Computed values

With LDA, we obtain for monoclinic MoCrBi4 (C2) (remark: doubtful: the run may have ended in a false, metastable or unconverged electronic or spin state) a total magnetic moment per atom of 0.00 μB per atom.
With LDA, we obtain for hexagonal MoReS4 (P-6m2) an average DOS within approximately ±0.2 eV of the Fermi level of 0.594 states/eV per atom and a highest spin moment of any atom of 0.000 Bohr magnetons.
With LDA, we obtain for monoclinic Zr2TiSSe5 (Cm) (under uniaxial strain of +1% in the [010] direction) an average DOS within approximately ±0.2 eV of the Fermi level of 0.119 states/eV per atom.
Calculations on monoclinic Ti2PtPdSi4 (Pm) (under uniaxial strain of +1% in the [010] direction) with PBE yield an average DOS within approximately ±0.2 eV of the Fermi level of 0.442 states/eV per atom, an E_strain of 0.348 meV atom⁻¹ and an axial stress under uniaxial loading (tensile positive) of 0.780 GPa.
Calculations on Ca2YInSe5 (Cmc21) with MACE-MPA-0 (machine-learned potential) yield a volume of 26.6 A^3/atom.
Calculations on orthorhombic AgLiTa2O6 (Cmmm) (pressure: 12 GPa) with PBE yield a direction-averaged hole mass m_h (harmonic mean) of 0.773 m0.
Calculations on rhombohedral Ti5C2N3 (R-3m) ((0001)-plane biaxial strain: -2%) with GFN1-xTB (tight binding) yield a volume of 9.2 A^3/atom.
Calculations on monoclinic ordered PbS0.5Se0.25Te0.25 (P2/m) with PET-MAD-S 1.6 (machine-learned potential) yield a minimum optical phonon frequency ω_min at the Γ point (imaginary modes negative) of -34.87 1/cm.
Calculations on trigonal HgSiNP (P3m1) (under uniaxial strain of -0.75% in the [11-20] direction) with PBE yield an a of 3.638 Å, a cell length c of 6.199 Å, a crystal density of 6.426 g cm⁻³, an average distance from each atom to its closest neighbor of 2.000 Å, a minimum first-shell distance around N of 1.677 Å and a maximum first-shell bond length around nitrogen of 1.677 Å.
Calculations on tetragonal WBiO4 (I41/a) with PBEsol yield a calculated band gap of 0.00 eV.
With SCAN, we obtain for magnesite (MgCO3) (R-3c) a calculated minimum direct band gap of 6.232 eV.
Calculations on orthorhombic CaLaAuSi3 (Amm2) ((001)-plane biaxial strain: -0.75%) with LDA (remark: doubtful) yield an average DOS within approximately ±0.4 eV of the Fermi level of 0.434 states/eV per atom and an E_strain of 1.128 meV atom⁻¹.
With PET-OMAD-S (machine-learned potential), we obtain for PbSnSSe (R3m) a volume of 26.0 A^3/atom.
In experiments on WP (Pnma), the volume is 14.39 Å³/atom (diffraction). With PET-OMAD-S (machine-learned potential), we obtain for WP (P-6m2) a volume of 14.2 A^3/atom.
Calculations on tetragonal GeZn2PSb (P4mm) with PBE yield an average DOS within approximately ±0.2 eV of the Fermi level of 0.329 states/eV per atom.
Calculations on trigonal AuSbTe2 (P3m1) with PET-OMat-S (machine-learned potential) (remark: without LO-TO splitting) yield a highest-frequency Γ mode without LO–TO splitting of 131 1/cm.
With PBEsol, we obtain for In2B2P3As (Pmm2) (+0.75% biaxial strain in the (100) plane) an a of 3.540 Å, a b of 7.313 Å, a cell length c of 5.641 Å, a crystal density of 4.765 g cm⁻³, an average distance from each atom to its closest neighbor of 2.178 Å and a minimum first-shell distance around In of 2.487 Å.
Calculations on CsCl-type CaPd with MACE-MPA-0 (machine-learned potential) yield an E_form of -0.68 eV atom⁻¹.
With PBEsol+D3(BJ), we obtain for AgGaSeTe (P3m1) (on the lattice of InGaSeTe) an average DOS within approximately ±0.2 eV of the Fermi level of 0.678 states/eV per atom.
In the lab, TeBr2 (phase not stated) at ambient pressure shows a density of 5.24 g/cm³. Calculations on tetragonal TeBr2 (P42/mnm) (pressure: 2 GPa) with r²SCAN+D3(BJ) yield an a of 7.655 Å, a cell length c of 3.732 Å, a crystal density of 4.365 g cm⁻³, an average distance from each atom to its closest neighbor of 2.765 Å, a minimum first-shell distance around Te of 2.765 Å and a maximum first-shell bond length around tellurium of 2.765 Å.
Calculations on zinc-blende GaBi with PBE yield a volume of 33.6 A^3/atom.
Calculations on B32 LiZn with PBEsol yield a minimum optical phonon frequency ω_min at the Γ point (imaginary modes negative) of 150.2 1/cm.
With PBEsol, we obtain for SnS2 (Fd-3m) (-1.6% uniaxial strain along [111]) an effective mass of electrons of 0.38 m0.
With PBEsol, we obtain for rhombohedral K4BiNbCl12 (R-3m) an E_form of -1.56 eV atom⁻¹.
With GLLB-SC, we obtain for Na2SrSnO4 (P-6m2) an effective mass of electrons of 0.62 m0.
With GFN1-xTB (tight binding), we obtain for rhombohedral ordered InP0.4As0.6 (R3m) a shear modulus (VRH average) of 17.36 GPa, an E_Hill of 47.40 GPa, a C11 of 85.75 GPa, a C12 of 47.48 GPa, a C13 of 42.30 GPa and a C33 of 91.39 GPa.
In experiments on MnI2 (trigonal, P-3m1) at ambient pressure, the ordered moment is 4.6 μB (for Mn, 1.3 K). With rev-vdW-DF2, we obtain for CdI2-type MnI2 (pressure: 4 GPa) (remark: not the ground state) a highest spin moment of any atom of 4.291 Bohr magnetons.
With PBE+D3(BJ), we obtain for orthorhombic SrH4O3 (Pmc21) ((100)-plane biaxial strain: -0.8%) an a of 3.692 Å, a b of 6.081 Å, a cell length c of 6.576 Å, a crystal density of 3.141 g cm⁻³, an average distance from each atom to its closest neighbor of 1.196 Å and a minimum first-shell distance around H of 0.975 Å.
Calculations on tetragonal ordered LiTa0.5Nb0.5O3 (P4mm) with PBE yield a crystal density of 4.999 g cm⁻³, an average distance from each atom to its closest neighbor of 1.942 Å, an a of 3.940 Å, a cell length c of 8.212 Å and a mean distance between the lithium site and the 12 closest atoms of 2.708 Å.
With PBE, we obtain for ZrHfMn (Imma) a volume of 18.5 A^3/atom.
With HSE03, we obtain for ScGdO3 (P3m1) (remark: doubtful: the step to a band edge, which was taken from another method's bands, may not hold here) a calculated band gap of 5.23 eV.
Calculations on monoclinic RuO4 (C2/c) ((100)-plane biaxial strain: -0.75%) with HSEsol yield a calculated minimum direct band gap of 3.539 eV.